DFT results

crystal & space group & experimental value & method & remark & result \\
\hline
ScMoO₄ (scandium molybdenum oxide) & #13 & - & r²SCAN0 & - & largest atom-resolved magnetic moment 0.48 Bohr magnetons; magnetization 0.00 T; min(E_non-FM) − E_FM -11 meV per magnetic atom \\
MnCo₂Al₄ intermetallic & #166 & - & DFT (r2SCAN) & - & largest atom-resolved magnetic moment 3.17 Bohr magnetons; magnetization 0.00 T; absolute value of the spin polarization at E_F 0.00 %; min(E_non-FM) − E_FM -15 meV per magnetic atom \\
Co₃Ga₇ intermetallic & #229 & - & DFT (r2SCAN) & - & largest atom-resolved magnetic moment 1.12 Bohr magnetons; magnetization 0.00 T; absolute value of the spin polarization at E_F 0.00 %; min(E_non-FM) − E_FM -17 meV per magnetic atom \\
TbCoC (terbium cobalt carbide) & #131 & - & DFT (r2SCAN) & 4f moments left out & largest atom-resolved magnetic moment 1.34 Bohr magnetons; magnetization 0.00 T; absolute value of the spin polarization at E_F 0.00 %; min(E_non-FM) − E_FM -67 meV per magnetic atom \\
FeCo3Ge & Cmcm & - & DFT (r2SCAN) & - & largest atom-resolved magnetic moment 3.02 Bohr magnetons; magnetization 1.54 T; absolute value of the spin polarization at E_F 37 %; min(E_non-FM) − E_FM 111 meV per magnetic atom \\
Cu₃MgFe₂O₈ (copper magnesium iron oxide) & #12 & - & r²SCANh & - & largest atom-resolved magnetic moment 3.68 Bohr magnetons; magnetization 0.41 T \\
NiGeTeO6 & P312 & - & r²SCAN+U & - & largest atom-resolved magnetic moment 1.76 Bohr magnetons; magnetization 0.00 T; min(E_non-FM) − E_FM -6 meV per magnetic atom \\
monoclinic BaIrO3 & C2/m & net moment = 0.006 μB/atom (a weak ferromagnet's, saturated only at 20 T, at 5 K) & DFT (r2SCAN) & the magnetic order is undecided & largest atom-resolved magnetic moment 0.30 Bohr magnetons; magnetization 0.00 T; absolute value of the spin polarization at E_F 0.00 %; min(E_non-FM) − E_FM -1 meV per magnetic atom \\
Gd₆C₃Cl₅ & #12 & - & DFT (r2SCAN) & the magnetic order is undecided & largest atom-resolved magnetic moment 7.01 Bohr magnetons; magnetization 0.00 T; absolute value of the spin polarization at E_F 0.00 %; min(E_non-FM) − E_FM -2 meV per magnetic atom \\
CeCuAl₄ intermetallic & #63 & - & DFT (r2SCAN) & - & largest atom-resolved magnetic moment 0.89 Bohr magnetons; magnetization 0.00 T; absolute value of the spin polarization at E_F 0.00 %; min(E_non-FM) − E_FM -7 meV per magnetic atom \\
Fe₈Co intermetallic & #139 & - & DFT (r2SCAN) & - & largest atom-resolved magnetic moment 2.87 Bohr magnetons; magnetization 2.56 T; absolute value of the spin polarization at E_F 66 %; min(E_non-FM) − E_FM 215 meV per magnetic atom \\
BaSr₃Mn₄O₁₂ (barium strontium manganese oxide) & #187 & - & r²SCAN+U & - & largest atom-resolved magnetic moment 2.54 Bohr magnetons; magnetization 0.00 T; min(E_non-FM) − E_FM -67 meV per magnetic atom \\